Within LAK, Co<sub>4</sub>PdFe intermetallic [Pmm2, no. 25] is found to have a D(E) averaged from about 0.2 eV below to about 0.2 eV above E<sub>F</sub> of 0.677 states/eV per atom, a degree of spin polarisation around E<sub>F</sub> of -64.48 % and a largest single-site spin moment (m<sub>max</sub>) of 3.069 μ_B. Within DFT-HSE06, cadmium zinc mercury oxide (Cd<sub>3</sub>ZnHg<sub>2</sub>O<sub>6</sub>) [C2/c, no. 15] is found to have a calculated band-gap energy of 1.92 eV. Within r2SCAN+D3(BJ), C<sub>4</sub>H<sub>4</sub>O<sub>2</sub> [P2<sub>1</sub>, no. 4] (at 0.5 GPa) is found to have a calculated band-gap energy of 3.86 eV. Within MACE-MPA-0 (machine-learned potential), vanadium cobalt silicide (VCoSi) [P-62m, no. 189] (remark: without LO-TO splitting) is found to have a highest Γ-point phonon frequency of 438 cm^-1. Co<sub>2</sub>AlSn intermetallic [Cmcm, no. 63] was studied in DFT-PBEsol, where its net spin moment equals 0.30 μB per atom. BaIr2Cd5 [Immm] was studied in DFT-r2SCAN, where its calculated density equals 9.444 g/cm^3, its ⟨d<sub>NN</sub>⟩ equals 2.788 Å, its cell parameter a equals 4.423 Å, its lattice parameter b equals 8.204 Å, its cell parameter along the c axis equals 10.50 Å and its average distance from the Cd site to the atoms in its nearest-neighbour shell equals 2.771 Å. Within r2SCAN+D3(BJ), C<sub>2</sub>H<sub>2</sub>BClF<sub>3</sub>N [P-1, no. 2] (at 1.5 GPa) is found to have a min. optical phonon freq. at Γ (imag. as negative) of 52.72 cm^-1. Within DFT-PBEsol, yttrium gadolinium scandium sulfide (Y<sub>2</sub>GdScS<sub>6</sub>) [C2/m, no. 12] is found to have an electron effective mass of 0.49 m_0. zirconium niobium carbide (Zr<sub>5</sub>NbC<sub>5</sub>) [C2/m, no. 12] was studied in DFT-r2SCAN, where its E<sub>form</sub> equals -0.93 eV/atom. Experiment gives VC (Fm-3m) a volume of 9.14 Å³/atom (diffraction). Within MS1, VC [P63/mmc] (started as NiAs type) is found to have a mean atomic volume of 9.4 Å^3/atom. Y<sub>2</sub>Pt<sub>4</sub>In<sub>3</sub> intermetallic [P-3m1, no. 164] (on the lattice of Y2Co4In3) was studied in DFT-r2SCAN, where its ⟨d<sub>NN</sub>⟩ equals 2.748 Å and its average distance from the Pt site to the atoms in its nearest-neighbour shell equals 2.906 Å. SrMgAg<sub>2</sub>In<sub>2</sub> intermetallic [P-3m1, no. 164] was studied in HSE12s (remark: without LO-TO splitting), where its highest Γ-point phonon frequency equals 177 cm^-1. Within DFT-r2SCAN, niobium iron arsenide (NbFeAs) [P-62m, no. 189] (remark: not the ground state; doubtful: it relaxed to a cell whose proportions differ from the given one's by over 8%) is found to have an elastic stiffness c13 of 151.7 GPa, an elastic stiffness c33 of 280.8 GPa, an elastic stiffness c44 of 107.2 GPa, a largest single-site spin moment (m<sub>max</sub>) of 2.343 μ_B, a Hill-averaged Poisson ratio of 0.314 and a polycrystalline longitudinal sound velocity of 5.841 km/s. Within MACE-MPA-0 (machine-learned potential), Sr<sub>2</sub>CuMnO<sub>3</sub>Se [P4/nmm, no. 129] is found to have a mean atomic volume of 16.2 Å^3/atom. Within DFT-HSE06, Ag<sub>7</sub>Cu intermetallic [I4/mmm, no. 139] (remark: doubtful) is found to have a D(E) averaged from about 0.2 eV below to about 0.2 eV above E<sub>F</sub> of 0.225 states/eV per atom. InLuGe<sub>2</sub>O<sub>7</sub> [C2/m, no. 12] (on the lattice of InScGe2O7) was studied in DFT-r2SCAN, where its median ħω of optical transitions equals 10.65 eV. When unstrained SnO (P4/nmm) is measured, the volume is 18.13 Å³/atom (296 K, diffraction). Within rev-vdW-DF2, tin oxide (SnO) [Pca2<sub>1</sub>, no. 29] (+1.5% uniaxial strain along [100]) is found to have a mean atomic volume of 19.8 Å^3/atom. Within DFT-r2SCAN, silver bismuth selenide (Ag<sub>3</sub>BiSe<sub>4</sub>) [I-42m, no. 121] (+1.2% biaxial strain in the (001) plane) is found to have a calculated band-gap energy of 0.00 eV. Within PBEsol+SOC, U2NiZnSn2 [P-6m2] (+3% biaxial strain in the (0001) plane, other dimensions held) is found to have a net spin moment of 0.78 μB per atom. Within DFT-HSE06, strontium uranium zinc oxide (Sr<sub>2</sub>UZnO<sub>6</sub>) [Fm-3m, no. 225] (remark: doubtful: it includes the strain energy of another functional's geometry) is found to have an E<sub>form</sub> of -2.89 eV/atom. Within DFT (LDA), MnCoFe<sub>2</sub> intermetallic [P4/mmm, no. 123] is found to have a D(E) averaged from about 0.2 eV below to about 0.2 eV above E<sub>F</sub> of 1.334 states/eV per atom, a Fermi velocity averaged over the Fermi surface of 2.222 10⁵ m/s, a degree of spin polarisation around E<sub>F</sub> of -1.84 %, a largest single-site spin moment (m<sub>max</sub>) of 2.017 μ_B, a MCA energy (positive for easy-axis anisotropy) of 0.039 meV atom⁻¹ and a magnetocrystalline anisotropy constant K (K > 0 for an easy axis) of 0.607 MJ/m³. Within DFT-PBEsol, CaMgOS [P6<sub>3</sub>mc, no. 186] is found to have a mean atomic volume of 17.8 Å^3/atom. Zn<sub>2</sub>CdHg<sub>2</sub>Se<sub>2</sub>Te<sub>3</sub> [P1, no. 1] (P1 order with 54% unlike pairs) was studied in DFT-r2SCAN (remark: doubtful: it includes the strain energy of another functional's geometry), where its E<sub>form</sub> equals -0.45 eV/atom. LiTiIrSn intermetallic [F-43m, no. 216] was studied in DFT (LDA), where its mean atomic volume equals 14.8 Å^3/atom.